Calculated properties

crystal	symmetry	system	measured	method	remark	result
CdIn2SnN4	I-42m	(112) surface	-	r²SCAN	-	surface energy 1.73 J/m2
NaTlBi4	Cmcm	(061) surface	-	r²SCAN+rVV10	-	work function 3.76 eV
Y2Ru2Si	Immm	-	-	r²SCAN	-	shear modulus 27 GPa; Young's modulus 76 GPa
Ca12Al14O33 (C12A7)	I-4	-	-	r²SCAN	-	net moment 0.00 μB/atom
Tm3Pd4Ge4(001) surface	Immm	-	-	r²SCAN	-	surface energy 1.35 J/m2
Ta2Nb3B6(111) surface	Cmmm	-	-	r²SCAN	-	work function 4.24 eV
Bi3ScO6	R-3	-	-	the study of doping limits (r²SCAN, against HSE06's band edges)	-	n-type doping limit below the conduction-band bottom 1.36 eV
Ag2HgGeTe3Se(11-1) surface	Cm	-	-	r²SCAN+rVV10	-	surface energy 0.38 J/m2
orthorhombic MgGeN2	Pna21	-	-	r²SCAN	-	density-of-states mass of the electrons 0.26 mₑ; density-of-states mass of the holes 1.65 mₑ; electrons' least distance to the next band, among the states near their edge 2.28 eV; electron mass in the lightest direction 0.26 mₑ; electron mass in the heaviest direction 0.28 mₑ; distance from the electrons' edge to the other spin's 0.00 eV
Zn(C4H6N2)(HPO3)	P212121	-	-	r²SCAN+rVV10	-	bulk modulus 20 GPa
Fe6CoAl	R-3m	-	-	r²SCAN	-	bulk modulus 174 GPa
guanajuatite (bismuth selenide)	-	Vac_Se^×	-	r²SCAN+D4	-	change of the net moment by a vacancy 0.00 μB
KYP2O7 (potassium yttrium pyrophosphate)	Cmcm	-	-	an estimate of Ce³⁺'s light (r²SCAN+U ΔSCF and a learned potential's force constants, scaled to measurement)	-	estimated energy of Ce³⁺'s 5d-4f emission 3.76 eV
Y17InIr6O36	P1	-	-	r²SCANh	-	calculated band gap with spin-orbit coupling 3.06 eV; density 6.83 g/cm³; energy above competing phases 60 meV/atom
larnite (dicalcium silicate)	-	-	-	an estimate of Eu²⁺'s light (r²SCAN+U ΔSCF and a learned potential's force constants, scaled to measurement)	-	estimated energy of Eu²⁺'s 5d-4f emission 1.83 eV
Mg18Zn8MnO27	R-3m	-	-	r²SCAN	-	density 4.69 g/cm³; energy above competing phases 35 meV/atom; cohesive energy 4.77 eV/atom
Ge4Te3S	P2/c	-	-	r²SCANh	-	calculated least direct gap 0.81 eV; calculated band gap with spin-orbit coupling 0.72 eV; density 5.51 g/cm³; energy above competing phases 108 meV/atom
Dy4Cd	I4/mmm	-	-	r²SCAN	-	bulk modulus 47 GPa
Ag32Sn7WSe32	Cm	-	-	r²SCAN+rVV10	the magnetic order is undecided	largest atomic moment 0.99 μB; magnetisation 0.01 T; lead of parallel spins over the best other order 0.0 meV per magnetic atom
Mn3WO6	R-3	-	-	r²SCAN+U	-	energy of a vacancy of O in a face 4.24 eV
TiNb3N4	Pm-3m	-	-	r²SCAN	-	shear modulus 155 GPa; Young's modulus 400 GPa
Sr3Bi2Se6	Cmcm	Vac_Se^×, in the selenium-rich limit	-	HSE06+D3	-	defect formation energy 2.55 eV
PbTb2Te4(001) surface	Pnma	-	-	r²SCAN+rVV10	-	surface energy 0.49 J/m2
YCu	Pm-3m	-	-	r²SCAN, from the Fermi surface	-	mean plasma frequency 5.36 eV
ThOs2Ge2	I4/mmm	-	-	r²SCAN	-	energy of formation -0.49 eV/atom
In2TeSe2	I4_1md	-	-	r²SCAN	-	volume 35.4 Å³/atom
CaFeSi	P4/nmm	-	-	r²SCAN	-	volume 19.2 Å³/atom
NiSO4 (nickel sulfate)	Cmcm	(112) surface plane	-	r²SCAN+U+rVV10	-	surface energy 0.83 J/m2
TmNi4Ge(010) surface	Cmmm	-	-	RPBE	-	adsorption energy of H by RPBE -0.55 eV; adsorption energy of O by RPBE -1.37 eV; adsorption energy of H less that of O by RPBE 0.82 eV
Bi4Te3S3	R3m	-	Bi2Te1.5S1.5 (alloy, R-3m): band gap = 0.2 eV (ARPES at 10-80 K)	HSE06+D3	-	calculated band gap 0.56 eV
half-Heusler TiIrSn	-	-	-	r²SCAN	-	density 10.11 g/cm³; energy above competing phases 57 meV/atom; states at Fermi level 0.87 per eV per atom
BaPt2	Fd-3m	(111) surface	-	r²SCAN	-	adsorption energy of whole N2 in r2SCAN -1.26 eV